{"formula": "C4Cl6", "sg": "R-3", "xc": "r2SCAN+rVV10", "theoretical band gap Eg [eV]": 4.5}
{"formula": "MnPd2F6", "sg": "R3", "xc": "HSE", "theoretical band gap Eg [eV]": 3.2}
{"formula": "Cs2P3", "sg": "Fmmm", "xc": "GGA-PBE", "theoretical band gap Eg [eV]": 0.8}
{"formula": "InCl", "sg": "R3m", "xc": "r2SCAN+rVV10", "theoretical band gap Eg [eV]": 1.3}
{"formula": "BaPtCl6", "sg": "F-43m", "xc": "HSE", "theoretical band gap Eg [eV]": 3.0}
{"formula": "LaTeI", "sg": "R-3m", "xc": "HSE", "theoretical band gap Eg [eV]": 2.8}
{"formula": "Ag2VO4", "sg": "C2/m", "xc": "r2SCAN+U", "theoretical band gap Eg [eV]": 0.2}
{"formula": "Li2InAlS4", "sg": "I-4", "xc": "HSE", "theoretical band gap Eg [eV]": 4.0}
{"formula": "fluorite-type BaCl2", "xc": "an optimally tuned hybrid with spin-orbit coupling", "theoretical band gap Eg [eV]": 8.9}
{"formula": "antifluorite Rb2O", "xc": "an optimally tuned hybrid with spin-orbit coupling", "theoretical band gap Eg [eV]": 3.6}
{"formula": "Sr2CaO3", "sg": "C2/c", "xc": "r²SCAN", "theoretical band gap Eg [eV]": 3.9}
{"formula": "BiSbTeSe2", "sg": "R3m", "xc": "r2SCAN+D4", "theoretical band gap Eg [eV]": 0.9, "experimental value": "BiSbTeSe2 (tetradymite solid solution, R-3m): band gap 0.3 eV (77 K, scanning tunneling spectroscopy)"}
{"formula": "Ta5As3Te4", "sg": "R3m", "xc": "r2SCAN+rVV10", "theoretical band gap Eg [eV]": 0.0}
{"formula": "Na6O(CO3)2", "sg": "P-3", "xc": "GGA-PBE", "theoretical band gap Eg [eV]": 1.9}
{"formula": "Cs2RbNpO5", "sg": "Cmcm", "xc": "r²SCAN", "theoretical band gap Eg [eV]": 1.3}
{"formula": "PaO2Cl", "sg": "P-3m1", "xc": "r2SCAN+rVV10", "theoretical band gap Eg [eV]": 2.7}
{"formula": "layered LiCoO2", "sg": "R-3m", "xc": "QSGW", "theoretical band gap Eg [eV]": 4.5}
{"formula": "CsPd2AuSe4", "sg": "Cmmm", "xc": "HSE", "theoretical band gap Eg [eV]": 1.1}
{"formula": "Hf2Ni2IrPt3", "sg": "Cmmm", "xc": "r²SCAN", "theoretical band gap Eg [eV]": 0.0}
{"formula": "LiBaBi", "sg": "Pnma", "xc": "HSE", "theoretical band gap Eg [eV]": 0.9}
{"formula": "CaTiO3", "sg": "R-3", "xc": "HSE", "theoretical band gap Eg [eV]": 5.5, "experimental value": "CaTiO3 (orthorhombic perovskite, Pnma): band gap 3.5 eV"}
{"formula": "Zr6PbBi", "sg": "P-4m2", "xc": "r²SCAN", "theoretical band gap Eg [eV]": 0.0}
{"formula": "Li7Ag5S6", "sg": "C2", "xc": "HSE", "theoretical band gap Eg [eV]": 2.2}
{"formula": "Zn2SiO4-II", "xc": "DD-r2SCANH with spin-orbit coupling", "theoretical band gap Eg [eV]": 6.4, "experimental value": "Zn2SiO4 (willemite, R-3): band gap 5.4 eV"}
{"formula": "K2LiScF6", "sg": "P-3m1", "xc": "HSE", "theoretical band gap Eg [eV]": 8.9}
{"formula": "Fe2MnGe", "sg": "Fm-3m", "xc": "GGA-PBE", "theoretical band gap Eg [eV]": 0.0}
{"formula": "Mn3Ge", "sg": "Pm-3n", "xc": "r²SCAN", "theoretical band gap Eg [eV]": 0.0, "experimental value": "Mn3Ge (phase not stated): band gap 0 eV (a metal, no gap)"}
{"formula": "ScRu3B", "sg": "Pm-3m", "xc": "GGA-PBE", "theoretical band gap Eg [eV]": 0.0}
{"formula": "ZnMoN2", "sg": "R3m", "xc": "HSE", "theoretical band gap Eg [eV]": 0.6}
{"formula": "LiYZr2O6", "sg": "Pca21", "xc": "HSE", "theoretical band gap Eg [eV]": 6.0}
{"formula": "AcCl2F", "sg": "P63/mmc", "xc": "HSE", "theoretical band gap Eg [eV]": 6.2}
{"formula": "CrSe", "sg": "P42/mmc", "xc": "HSE", "theoretical band gap Eg [eV]": 1.7}